## YRbTe₂ (space group R3̄m, no. 166)
LDA results
remark: without LO-TO splitting
ω_max(Γ): 182 cm-1

## cubic CdS (space group F4̄3m, no. 216), +3% biaxial strain parallel to (001)
PBEsol results
remark: without LO-TO splitting
ω_max(Γ): 233 cm-1
lab value: CdS (F-43m): highest zone-centre phonon = 246 cm⁻¹ (film, 4.1 nm, 100 K, in situ resonant Raman)

## HfCo₂Si₂ (space group I4/mmm, no. 139)
PBEsol results
remark: without LO-TO splitting
ω_max(Γ): 535 cm-1

## TaWTi2 (space group F-43m)
PBEsol results
remark: without LO-TO splitting
ω_max(Γ): 217 cm-1

## ordered Mg₀.₅Zn₀.₅O (space group R3̄m, no. 166)
PET-OMAD-S (machine-learned potential) results
remark: without LO-TO splitting
ω_max(Γ): 535 cm-1

## rock-salt SrO, +0.75% biaxial strain parallel to (001)
PBEsol results
remark: without LO-TO splitting
ω_max(Γ): 217 cm-1
lab value: unstrained SrO (Fm-3m): highest zone-centre phonon = 227 cm⁻¹ (infrared dielectric response)

## GaInScN₃ (space group P3m1, no. 156)
PET-OMAD-S (machine-learned potential) results
remark: without LO-TO splitting
ω_max(Γ): 620 cm-1

## ordered Cd₀.₅Zn₀.₅S (space group P4̄m2, no. 115), at 2 GPa
PBEsol results
remark: without LO-TO splitting
ω_max(Γ): 318 cm-1

## tetragonal CaC₂, ε_[110] = +1.5%, uniaxial
PBEsol results
remark: without LO-TO splitting
ω_max(Γ): 1863 cm-1
lab value: unstrained CaC2 (I4/mmm): highest zone-centre phonon = 1864 cm⁻¹ (powder, Raman at room temperature)

## LiF (space group Fm-3m), +2% biaxial strain in the (111) plane
PBEsol results
remark: without LO-TO splitting
ω_max(Γ): 288 cm-1
lab value: unstrained LiF (Fm-3m): highest zone-centre phonon = 305.2 cm⁻¹

## GeSi₅ (space group I4̄m2, no. 119)
PET-OMAD-S (machine-learned potential) results
remark: without LO-TO splitting
ω_max(Γ): 492 cm-1

## NaCl-type MgSe
PBEsol results
remark: without LO-TO splitting
ω_max(Γ): 190 cm-1

## Al3P2Sb (space group I-4m2), +0.8% biaxial strain in the (001) plane
PBEsol results
remark: without LO-TO splitting
ω_max(Γ): 405 cm-1

## Ga3P2Sb (space group I-4m2)
PBEsol results
remark: without LO-TO splitting
ω_max(Γ): 343 cm-1
lab value: Ga3P2Sb (alloy, F-43m): highest zone-centre phonon = 335 cm⁻¹ (film, Raman scattering)

## Ti2Pt2GeSi (space group P-4m2), +6.75% shear strain between [001] and [110]
PBEsol results
remark: without LO-TO splitting
ω_max(Γ): 343 cm-1

## wurtzite ZnTe
PBEsol results
remark: without LO-TO splitting
ω_max(Γ): 184 cm-1
lab value: ZnTe (zinc blende, F-43m): highest zone-centre phonon = 177 cm⁻¹ (single crystal, 300 K, off-resonance Raman)